Q: What does HSE06 give for the (0 0 1) face of CaCu2In (space group Pmma) (21.5 Å thick film)?
A: The calculated VBM–CBM gap is 0.00 eV.

Q: What does r²SCAN give for RbAgGaF6 (space group C2) (remark: doubtful: it includes the strain energy of another functional's geometry)?
A: The formation energy from the elements is -2.36 eV per atom.

Q: What does LDA give for N substituting for O in KCdCO3F (space group P-6c2) (1 in 18)?
A: The total spin magnetic moment of the cell is 1 μB and the maximum spin magnetic moment on a single atom is 0.653 μB.

Task: estimate the PET-OMAD-S (machine-learned potential) result for the (10-10) face of TaIrRh (space group P63/mmc) (3.8 Å thick film).
Answer: specific surface energy 2.54 J m⁻²

Task: estimate the HSE06 result for Cs3KSc2In2O8 (space group C2/m).
Answer: formation energy from the elements -2.08 eV per atom

Q: What does PBEsol give for Se substituting for Si (6-fold site) in BaSi4O9 (space group P-6c2) (1 in 8)?
A: The calculated widest band gap in the vicinity of the Fermi level is 4.231 eV and the calculated energy gap between occupied and unoccupied states is 4.231 eV.

Task: estimate the r²SCAN result for the (1 0 0) face of FrCdP (space group P4/nmm) (20.2 Å thick film).
Answer: specific surface energy 0.40 J m⁻²

Q: What does PBEsol give for the (001) surface of PtN2 (space group Pa-3) (4.8 Å film) (remark: doubtful: the cell's symmetry or starting geometry may have kept it from a lower structure)?
A: The IP is 5.12 eV.

Q: What does PBEsol give for the point defect Ta_Cu[0] in TaIr2Cu (space group P4/mmm) (supercell size: 32 atoms)?
A: The DOS within ~0.4 eV of EF is 0.428 states/eV per atom.

Task: estimate the PET-OMat-S (machine-learned potential) result for B5N4P (space group I-4m2).
Answer: V/N 6.9 Å^3/atom

Task: estimate the BLYP result for the (1 0 0) face of YbCuAs2 (space group P4/nmm) (9.7 Å thick film) (remark: doubtful: it includes the strain energy of another functional's geometry).
Answer: specific surface energy 0.77 J m⁻²

Task: estimate the HSE06 result for the (100) surface of Ti4CoCu3 (space group I4mm) (8.6 Å film).
Answer: calculated VBM–CBM gap 0.00 eV

Q: What does PBEsol give for ZrWO4 (space group I41/amd)?
A: The lowest q = 0 optical phonon frequency ν_opt (minus sign if imaginary) is -87.80 1/cm.

Task: estimate the Stillinger-Weber (force field) result for the (1 0 0) face of Cd2Zn3S4Se (space group Imm2) (7.9 Å thick film).
Answer: specific surface energy 1.01 J m⁻²

Q: What does MS0 give for the (11-20) face of ordered PbS0.5Te0.5 (space group R3m) (12.8 Å thick film)?
A: The calculated smallest direct gap is 1.352 eV.

Task: estimate the r²SCAN result for ordered ReO3-type FeZrF6.
Answer: DOS within ~0.4 eV of EF 0.502 states/eV per atom, spin polarization near the Fermi level -100 % and maximum spin magnetic moment on a single atom 3.656 μB

Task: estimate the r²SCAN result for the (1 0 0) face of ordered Hf0.5Zr0.5N (space group Pmmn) (14.1 Å thick film).
Answer: work function φ 3.91 eV

Q: What does HSE06 give for the (1 0 0) face of ordered CdSe0.6Te0.4 (space group I-4m2) (8.8 Å thick film)?
A: The calculated smallest direct gap is 1.996 eV.
In the lab, CdSe0.6Te0.4 (hexagonal, P63mc) shows a band gap of 1.55 eV (film, optical absorption).

Q: What does vdW-DF2 give for the (0 1 0) face of Mo2N3 (space group Cm) (12.8 Å thick film) (remark: doubtful)?
A: The work function φ is 4.71 eV.

Task: estimate the r²SCAN result for the (010) surface of CrZrTaC3 (space group Imm2) (6.7 Å film).
Answer: average nearest-neighbor distance 2.160 Å, z_max − z_min of the slab's atomic positions 4.546 Å and smallest interatomic separation 2.056 Å

Task: estimate the TM result for a sheet of HRhS2 (space group Pmn21) (2 layers) (remark: doubtful).
Answer: electron effective mass 0.26 m_0

Q: What does OFR2 give for Si3C4 (space group Imm2)?
A: The DOS within ~0.4 eV of EF is 0.110 states/eV per atom.

Task: estimate the r²SCAN result for Ru2SnPb3 (space group Fmm2).
Answer: V/N 21.3 Å^3/atom

Q: What does HSE06 give for the (0 1 0) face of Mg5CdS6 (space group C2/m) (16.6 Å thick film)?
A: The average nearest-neighbor distance is 2.532 Å, the z_max − z_min of the slab's atomic positions is 15.03 Å and the smallest interatomic separation is 2.442 Å.